cubic trihafnium tetranitride (space group I-43d), substitutional Te on the Hf site (Te_{Hf}), 1/24 substitution by GW (G0W0@PBEsol) → calculated largest gap near EF 1.566 eV, calculated energy gap between occupied and unoccupied states 1.566 eV [observed: undoped Hf3N4 (I-43d): band gap 2.05 eV (soft X-ray absorption and emission spectroscopy)]
cubic CuNi3O (space group Pm-3m), neutral vacancy on the O sublattice (V_{O}), supercell size: 40 atoms by MS1 (remark: doubtful) → electronic density of states near the Fermi level (within about 0.4 eV) 0.608 states/eV per atom, spin polarisation in the vicinity of the Fermi level 3.45 %, total spin magnetic moment of the cell 0.252 μ_B, maximum site-projected spin moment 0.895 μ_B
rhombohedral CuF6Pb (space group R-3) by DFT (r2SCAN) → cell volume per atom 14.2 A^3/atom
orthorhombic Hf2PdSi2 (space group Immm), substitutional As on the Si site (As_{Si}), 1/16 substitution by hybrid DFT (HSE06) → energy of substitution 0.03 eV
trigonal Co3Fe2Pd3 (space group P3m1) by DFT (PBEsol) → frequency of the lowest Γ-point optical mode (negative values denote imaginary frequencies) -67.30 cm-1
monoclinic ordered Sn0.125Ge0.625Si0.25 (space group Pm) by DFT (PBEsol) → calculated energy gap between occupied and unoccupied states 0.000 eV
Rb2CuTaSe4 (space group Fddd), (010) surface, 13.8 Å film by hybrid DFT (HSE06) → calculated minimum direct energy gap 2.538 eV
TlSe-type InKS2 by PET-OMAD-S (machine-learned potential) → G_Hill 13.58 GPa, VRH-averaged elastic modulus E 34.49 GPa, stiffness matrix element C11 44.52 GPa, stiffness matrix element C12 10.26 GPa, stiffness matrix element C13 8.13 GPa, stiffness matrix element C33 93.11 GPa
cubic MgPtTe (space group F-43m) by DFT (r2SCAN) → electronic density of states near the Fermi level (within about 0.4 eV) 0.146 states/eV per atom
tetragonal AuO2Rb5Te (space group P4/mmm) by DFT (PBEsol) → strong-absorption edge at α = 10 × 10⁴ cm⁻¹ 2.770 eV, reflectance at 589 nm 14.01 %, refractive index at 589 nm 2.195, optical extinction coefficient at a wavelength of 589 nm 0.056, refractive index at 193 nm 1.197, optical extinction coefficient at a wavelength of 193 nm 1.181
FrNaH2 (space group P4/nmm), (100) surface, 13.5 Å film by DFT (PBEsol) → E_vac − E_VBM 3.65 eV
In4GaN5 (space group I-4), C substituting for N (next to 4 In), 1 in 15 by DFT (PBEsol) (remark: doubtful: the moment doesn't fit the electron count, so bands are partly filled on this k-mesh) → total spin magnetic moment of the cell 0.755 μ_B, maximum site-projected spin moment 0.186 μ_B
Sr2RhGa (space group R3m), (11-20) surface, 6.4 Å film by hybrid DFT (HSE06) → electronic density of states near the Fermi level (within about 0.2 eV) 0.646 states/eV per atom
In2Ga3P4Sb (space group Cm) by DFT (r2SCAN) → calculated energy gap between occupied and unoccupied states 0.000 eV
orthorhombic N2TeZr2 (space group Cmcm) by PET-OMAD-S (machine-learned potential) → cell volume per atom 16.3 A^3/atom
Co3Ni2Pt4, thin film exposing the (100) face, film thickness ~8 Å, plane indexed on the ordered lattice, Pd replacing the outermost Pt atoms by DFT (PBEsol) → electron work function 4.64 eV
α-CuI2O6, substitutional S on the O site (S_{O}) (site 3 of 6), 1/24 substitution by HISS → calculated largest gap near EF 3.766 eV, calculated energy gap between occupied and unoccupied states 3.766 eV, total spin magnetic moment of the cell 4 μ_B, maximum site-projected spin moment 0.821 μ_B
monoclinic BTi2 (space group C2/m) by DFT (PBEsol) → K0 160 GPa
cubic Nb3W5 (space group Im-3m), neutral W-on-Nb antisite defect (W_{Nb}), W-rich case, periodic cell with 32 atoms by OFR2 (remark: doubtful: it includes the strain energy of another functional's geometry) → formation energy -0.18 eV
cubic IrTa3 (space group Pm-3n) by DFT (PBEsol) → heat of formation -0.48 eV/atom
InGaAlP3 (space group P21), neutral Ga vacancy, 24-atom cell, from the pure elements by DFT (PBEsol) → formation energy 4.24 eV
orthorhombic InTi5 (space group Cmmm), (010) slab, slab thickness = 12.5 Å by DFT (r2SCAN) → electron work function 3.94 eV
monoclinic Ga8Sr3 (space group C2/m) by DFT (r2SCAN) → unit-cell edge length a 6.305 Å, unit-cell edge length b 25.78 Å, c 4.337 Å
orthorhombic dilithium oxide (Li2O) (space group Pnma), (010) slab, slab thickness = 6.2 Å by r2SCAN+rVV10 → electron affinity χ 1.14 eV